tetragonal F₅InSn in P4; r2SCAN+rVV10; formation energy: -2.63 eV/atom
hexagonal In₂Sr in P6₃/mmc; r²SCAN; plasma energy in r2SCAN: 1.61 eV; phonon-limited resistivity at 77 K by Ziman's formula in r2SCAN: 8.76 μΩ cm; rise of the phonon-limited resistivity with temperature at 300 K in r2SCAN: 0.35 % per K; Drude lifetime of the electrons at 300 K in r2SCAN: 43.9 fs; ratio of the highest to the lowest resistivity by direction in r2SCAN: 2.26; phonon-limited resistivity at 300 K along the best direction in r2SCAN: 35.00 μΩ cm
orthorhombic Be₂O₇Rb₂Si₂ in Pnn2; r²SCAN; static dielectric constant: 5.9
K3Sr2As3 in I4cm; r2SCAN+rVV10; density: 3.32 g/cm³; energy above competing phases: 24 meV/atom; cohesive energy: 2.87 eV/atom
orthorhombic bismuth oxide iodate in Pca2₁; r²SCAN; electronic permittivity: 5.34
orthorhombic CuLiSe₄W in I222; r2SCAN+D4; holes' least distance to the next band, among the states near their edge: 0.21 eV; hole mass in the lightest direction: 0.84 mₑ; holes' distance to the next band at their edge: 0.80 eV; ratio of the heaviest to the lightest hole mass within the layers: 59.5; hole mass in the lightest direction within the layers: 0.84 mₑ
hexagonal B₄SnTi₃ in P-6m2; GGA-PBEsol; phonon-limited resistivity at 300 K along the best direction: 10.94 μΩ cm; ratio of the highest to the lowest resistivity by direction: 1.60; phonon-limited resistivity at 77 K by Ziman's formula: 0.73 μΩ cm; rise of the phonon-limited resistivity with temperature at 300 K: 0.48 % per K; Drude lifetime of the electrons at 300 K: 26.6 fs; plasma energy in PBEsol: 3.84 eV
monoclinic AlCa₂O₆V in C2/m; r²SCAN; static dielectric constant: 43.3
GeF2 in P-3m1; rev-vdW-DF2; formation energy: -1.92 eV/atom [measured: GeF2 (P212121): formation enthalpy -157.3 kcal/mol (single crystal, 298 K, fluorine bomb calorimetry)]
tetragonal H₂NbZr₂ in I4/mmm; r²SCAN; magnetic moment: 0.00 μB/atom
MoO2S in Amm2; r2SCAN+D4; magnetic moment: 0.00 μB/atom
orthorhombic antimony arsenide in Pnma; vdW-DF-cx; volume: 25.7 Å³/atom [measured: SbAs (R-3m): volume 25.35 Å³/atom (diffraction)]
tetragonal Br₂Cd₇Te₆ in P-4m2; r2SCAN+rVV10; formation energy: -0.60 eV/atom
YCu5Al7 in Imm2; r2SCAN, from the optical spectrum; plasma energy of the free electrons: 4.72 eV
Li2SnGeO4 in C2; G0W0 with spin-orbit coupling; computed band gap: 4.34 eV
tetragonal AsSnYb in P4/nmm; r²SCAN (remark: the magnetic order is undecided); magnetic moment: 0.00 μB/atom